At the PBEsol level, orthorhombic ordered BaMg0.25Zn0.75Ge (Imm2) shows a formation energy from the elements of -0.5 eV per atom.
At the r²SCAN+SOC level, monoclinic Ga2Ir3La3 (P21/m) shows an average DOS within approximately ±0.4 eV of the Fermi level of 0.627 states/eV per atom.
According to r²SCAN+SOC, a (100) slab of tetragonal Ag4Ti (I4/m) (16.1 Å film) (remark: doubtful: it includes the strain energy of another functional's geometry) has an E_surf of 1.6 J/m2.
According to r2SCAN, orthorhombic Sr2GeS4 (Fddd) has a hole effective mass mh* harmonically averaged over directions of 0.912 m₀.
At the PBEsol level, Nb substituting for Ta (site 2 of 2) in Ta3W4Mo (P4/mmm) (1 in 12) shows an average DOS within approximately ±0.4 eV of the Fermi level of 0.526 states/eV per atom.
At the PBEsol level, Ge on the Al site in tetragonal ordered CuGa0.5Al0.5Te2 (I-4) (1 in 4) shows an energy of substitution of 1.4 eV.
At the SOGGA level, Pb on the Ti site in GaTi2C MAX phase (P63/mmc) (1 in 16) shows an average DOS within approximately ±0.4 eV of the Fermi level of 0.364 states/eV per atom.
At the r2SCAN level, the (11-20) surface of HfCu2 (P6/mmm) (8.4 Å film) shows an electron work function of 4.3 eV.
At the PET-MAD-S 1.6 (machine-learned potential) level, ZrTiTa12W2 (Fm-3) shows a bulk modulus of 162 GPa.
At the r2SCAN level, a (010) slab of monoclinic LaSb2 (P21/c) (10.9 Å film) (remark: doubtful: it includes the strain energy of another functional's geometry) shows an E_surf of 0.7 J/m2.
At the rMS-RPBEl level, K on the W site in orthorhombic AlWO4 (Cmmm) (1 in 4) (remark: doubtful: it includes the strain energy of another functional's geometry) shows an energy of substitution of 4.4 eV.
At the vdW-DF-cx level, Cd on the Bi site in triclinic VBiZn2O6 (P-1) (1 in 4) (remark: doubtful: it includes the strain energy of another functional's geometry) shows an energy of substitution of 2.2 eV.
At the HSE06 level, a (111) slab of cubic Co8N (Fm-3m) (8.2 Å film) (remark: doubtful: the cells may be in different spin or electronic states, so their differences needn't come from the stated change) shows an average DOS within approximately ±0.2 eV of the Fermi level of 0.140 states/eV per atom, a spin polarisation near the Fermi level of 60.58 % and a maximum site-projected spin moment of 2.223 μB.
As measured, SrTiO3 (perovskite, I4/mcm) has a band gap of 3.25 eV (single crystal, 8 K, time-gated photoluminescence). According to optB88-vdW, Pd substituting for Ti in tetragonal SrTiO3 (I4/mcm) (1 in 8) has a computed widest gap in the density of states around EF of 1.160 eV and a computed ε(lowest unoccupied) − ε(highest occupied) of 1.160 eV.
At the HSE06 level, Cs4Cu3AgO4 (Fmm2) shows a bulk modulus of 24 GPa.
According to r2SCAN, As on the Se site in orthorhombic ordered Hg0.75Zn0.25S0.5Se0.5 (Pmm2) (1 in 8) has an energy of substitution of 1.5 eV.
According to r2SCAN, a neutral N antisite on the Cu site in tetragonal CuCa2N2 (I4/mmm) (25-atom cell, from the pure elements) has an E_form of -0.7 eV.
According to HSE06, a neutral Al antisite on the Mo site in tetragonal AlMo2Ti3 (P4/mmm) (24-atom cell) has an average DOS within approximately ±0.4 eV of the Fermi level of 0.657 states/eV per atom.
At the vdW-DF3-opt2 level, W on the Zr site (next to 4 Au, 4 In and 4 Zr) in tetragonal InAu2Zr3 (P4/mmm) (1 in 12) shows an average DOS within approximately ±0.4 eV of the Fermi level of 0.884 states/eV per atom.
According to r2SCAN, a neutral Mg vacancy (next to 1 Ir, 3 Mg and 3 Pd) in Mg6IrPd2 (P-3m1) (36-atom cell) has an average DOS within approximately ±0.4 eV of the Fermi level of 0.377 states/eV per atom.
At the HSE06 level, hexagonal ordered Nb2In0.5Ga0.5B (P-6m2) shows an average DOS within approximately ±0.4 eV of the Fermi level of 0.242 states/eV per atom.
According to r2SCAN, Cd on the In site (site 2 of 2) in tetragonal In3PtMg12 (P4/mmm) (1 in 6) has an average DOS within approximately ±0.4 eV of the Fermi level of 0.388 states/eV per atom.
According to r2SCAN, Au substituting for Co (next to 6 Co, 2 Ni and 4 Pd) in Co3PdNi4 (Pmm2) (1 in 12) has an energy of substitution of 0.4 eV.
According to optB88-vdW, tetragonal In3Sc2La (P4/mmm) has an average DOS within approximately ±0.2 eV of the Fermi level of 0.638 states/eV per atom.